Computed values

r2SCAN meta-GGA gives AlGaN2 in F-43m (remark: doubtful: it includes the strain energy of another functional's geometry) a ΔEf of -1.09 eV/atom.
PBE+D3(BJ) gives Al2Ga2Se3S in P3m1 (at 1.5 GPa) (remark: without LO-TO splitting) a highest phonon wavenumber at q = 0 (without LO–TO splitting) of 477 cm-1.
Experimentally, unstrained S (Fddd) has a volume of 25.78 Å³/atom (diffraction). rev-vdW-DF2 gives S in P3221 (+0.75% biaxial strain in the (0001) plane) an atomic volume of 23.8 Å3/atom.
CHGNet 0.3.0 (machine-learned potential) predicts that LuTaO4 (lutetium orthotantalate) in P2/c (remark: without LO-TO splitting) has a highest phonon wavenumber at q = 0 (without LO–TO splitting) of 774 cm-1.
PBE+D3(BJ) predicts that Sb2SSeTe in R3m (+1.5% biaxial strain in the (0001) plane) has a min. optical phonon freq. at Γ (imag. as negative) of 47.53 cm-1.
Experiment gives unstrained PtCo (CuAuI type, P4/mmm) an ordered moment of 1.6 μB (for Co, ordered). DFT (PBE) gives Bh PtCo (on the lattice of CoAg) a density of states within about 0.2 eV of the Fermi energy of 1.041 states/eV per atom, a mean Fermi velocity ⟨vF⟩ of 3.803 10⁵ m/s, a spin polarization near the Fermi level of -64.28 % and a maximum local spin moment of 1.995 μB.
Experiment gives AgKO (tetragonal, I-4) a density of 4.01 g/cm³ (directly measured density). DFT (PBE) gives AgKO in R3m a density ρ of 4.399 g/cm3, an average nearest-neighbor distance of 2.481 Å, a lattice constant a of 4.067 Å and a c lattice constant of 51.54 Å.
LAK gives TiCo in Pm-3m (remark: doubtful) a magnetic moment per atom of 0.45 μB per atom.
As measured, unstrained GaFe3 (Fm-3m) has an ordered moment of 1.7 μB (for Fe). DFT (PBE) gives L12 GaFe3 (+3% uniaxial strain along [001]) a density of states within about 0.2 eV of the Fermi energy of 0.426 states/eV per atom, a mean Fermi velocity ⟨vF⟩ of 2.906 10⁵ m/s, a spin polarization near the Fermi level of -38.85 % and a maximum local spin moment of 2.394 μB.
DFT (PBEsol) gives NbNi4Sn in F-43m a density ρ of 9.643 g/cm3, an average nearest-neighbor distance of 2.515 Å, a lattice constant a of 6.749 Å and a Nb-site bond length averaged over the 16 nearest neighbours of 2.828 Å.
Experimentally, NiAl (Pm-3m) has a = 2.887 Å (B2 (CsCl type), stoichiometric) and a density of 5.86 g/cm³. DFT (PBE) gives beta-nickel monoaluminide a lattice constant a of 2.893 Å, a density ρ of 5.877 g/cm3, an average nearest-neighbor distance of 2.505 Å, a shortest Ni–neighbor distance in the first coordination shell of 2.505 Å and a distance from Ni to its farthest first-shell neighbor of 2.505 Å.
DFT (PBEsol) gives AlInSb2 in F-43m an atomic volume of 31.8 Å3/atom.